Simulation summary

MgCo2Al3 (P4/mmm); PBEsol; density of states within about 0.2 eV of the Fermi level: 0.502 states/eV per atom; shear modulus (Hill average): 37.40 GPa; Young's modulus (Hill average): 100.8 GPa; elastic constant C11: 229.4 GPa; elastic constant C12: 51.12 GPa; elastic constant C13: 71.98 GPa
LaRu2Zn2C (P4/mmm, No. 123); r²SCAN; formation energy: -0.35 eV/atom
SnGe4Si (P3m1, No. 156); HSE06; theoretical smallest direct gap: 0.171 eV
Sc3Pd2Ni (P4/mmm), -2% uniaxial strain along [110]; r²SCAN; lattice constant a: 3.199 Å; lattice constant c: 9.969 Å; density: 6.618 g/cm³; mean distance to the nearest neighbour: 2.760 Å; shortest distance from Sc to its first shell of neighbours: 2.714 Å; longest distance from Sc to its first shell of neighbours: 3.440 Å
Sr3Ti2HfO9 (P-3m1, No. 164); r²SCAN; mean electron effective mass: 0.66 m_e
ordered AgCd0.5Zn1.5Al0.5Ga0.5S4 (P1, No. 1); LDA; hole mass (harmonic mean over directions): 0.487 m_e
SbNO (P3_2, No. 145); AM05 (remark: doubtful); mean electronic relative permittivity: 5.029; long-wavelength refractive index (mean over directions): 2.243
InGaAlN3 (P3m1, No. 156); HSE06; theoretical band gap: 1.95 eV
CuAl2-type In2Cu (I4/mcm), +4.5% shear strain between [001] and [100]; HSE06 (remark: without LO-TO splitting); highest zone-center phonon frequency: 168 cm-1
MgSe2 (R-3m), +1.2% biaxial strain in the (0001) plane; r²SCAN; lowest optical phonon at the zone centre (negative if imaginary): 90.06 cm⁻¹
Ag6AsPS8 (Pm, No. 6); PBEsol; mean electron effective mass: 0.16 m_e
Zn2SnTe2Se2 (P2), at 2 GPa; PBEsol; lowest optical phonon at the zone centre (negative if imaginary): 47.47 cm⁻¹
ordered In0.25Ga0.25Al0.5P (Amm2, No. 38); HSE06; formation energy: -0.56 eV/atom
ordered Cs0.5Rb0.5NaZr0.5Ti0.5O3 (Amm2, No. 38); PBE0-1/3+SOC; energy of mixing from CsRbNa2Ti2O6 and CsRbNa2Zr2O6 in the Amm2 structure: 6.633 meV/atom
FrK2F3 (P-3m1), +1.2% uniaxial strain along [0001]; r²SCAN; lowest optical phonon at the zone centre (negative if imaginary): 51.75 cm⁻¹; mean electronic relative permittivity: 2.175; long-wavelength refractive index (mean over directions): 1.475; birefringence (extraordinary less ordinary index): -0.031
W (Im-3m, No. 229); r²SCAN; density of states within about 0.4 eV of the Fermi level: 0.431 states/eV per atom; Drude plasma energy (mean over directions): 7.499 eV; resistivity times mean free path, ρλ (mean over directions): 8.900 10⁻¹⁶ Ω m²; vs experiment: plasma energy 6.4 eV; W (Im-3m): product of resistivity and mean free path 10.1 10⁻¹⁶ Ω m² (film, by Fuchs' model, Fuchs-Sondheimer fit of resistivity against thickness)
MgCd2S2Se (I-4m2, No. 119); HSE06; theoretical smallest direct gap: 2.397 eV
BaZnMgTe3 (Cmcm, No. 63); optB88-vdW (remark: doubtful: it includes the strain energy of another functional's geometry); formation energy: -0.94 eV/atom
Zr3S4Te2 (P3m1, No. 156), -2% biaxial strain in the (0001) plane; HSE06+D3(BJ); theoretical band gap: 0.00 eV
MoP2 (Fd-3m, No. 227); mBEEF; formation energy: 0.60 eV/atom
TaP (I41md), -3.6% uniaxial strain along [001], other dimensions held; vdW-DF2; energy relative to the unstrained cell: 18.00 meV/atom; uniaxial stress, positive in tension: -9.756 GPa
ordered CdSn0.5Ge0.5P2 (I-4, No. 82); optB88-vdW (remark: without LO-TO splitting); highest zone-center phonon frequency: 338 cm-1
Eu2FeH6 (Fm-3m, No. 225), +1% biaxial strain in the (001) plane; MACE-MPA-0 (machine-learned potential); volume: 10.7 Å³/atom
Cd2Sn3O8 (C2/m), at 4.5 GPa; r²SCAN; theoretical band gap: 2.05 eV